Computed values

formula, symmetry, system, method, remark, result, expt.
triclinic Ga5AlAs4Sb2, #1, "Ge-for-Ga substitution (site 3 of 5), 1/10 substitution", r2SCAN+rVV10, -, calculated maximum bandgap in the neighbourhood of the Fermi energy 0.231 eV; calculated energy separation between the highest filled and lowest empty states 0.000 eV, -
tetragonal BSbO4, #82, "(100) surface plane, thickness t = 12.0 Å", DFT-r2SCAN, -, conduction band minimum below the vacuum level 3.82 eV, -
Hf2SSe2Te, P3m1, "neutral Se-on-Te antisite, 24-atom cell, from the pure elements", revPBE+SOC, doubtful: it includes the strain energy of another functional's geometry, E_f -0.87 eV, -
trigonal SrCa2Hg3, #164, -, DFT-PBEsol, -, theoretical density 7.789 g/cc; mean nearest-neighbor separation 3.224 Å; lattice parameter along the a axis 5.364 Å; unit-cell edge length c 6.583 Å; avg. distance from Sr to its 8 NNs 3.305 Å; avg. distance from Ca to its 8 NNs 3.278 Å, -
4Ha-NbSe2, -, -, PBE+D3(BJ), -, heat of formation -0.86 eV per atom, -
La2CuO4, Cmce, "neutral La vacancy, 28-atom cell, from the pure elements", DFT-PBE, -, E_f 8.46 eV, -
GaP, R-3m, "(0001) surface, 6.3 Å film", DFT (LDA), -, mean nearest-neighbor separation 2.229 Å; slab thickness between the outermost nuclei 4.770 Å; closest atom–atom distance 2.229 Å, -
Ti, -, "film with its surfaces parallel to the (0001) planes, ~9 Å thick", DFT-PBE, -, work function Φ 4.44 eV, -
lime (CaO), -, -, PBE+D3(BJ), -, volume 13.8 Å³/atom, "volume = 13.92 Å³/atom (298 K, diffraction)"
orthorhombic B3PAs2, #44, "Se-for-As substitution, 1/10 substitution", DFT-r2SCAN, -, lattice parameter along the a axis 3.317 Å; b-axis lattice constant 10.01 Å; unit-cell edge length c 4.700 Å; mean dopant-site bond length (CN = 4) 2.119 Å; ΔV_atom/V_atom 0.216 %, -
orthorhombic Na3AgS2, #72, "neutral S antisite on the Ag site, 24-atom supercell, referenced to the pure elements", DFT-PBE, doubtful: it includes the strain energy of another functional's geometry, E_f 1.34 eV, -
monoclinic Na2MgSiO4, #7, "neutral Mg self-interstitial, 32-atom supercell, referenced to the pure elements", DFT-PBE, -, E_f 3.76 eV, -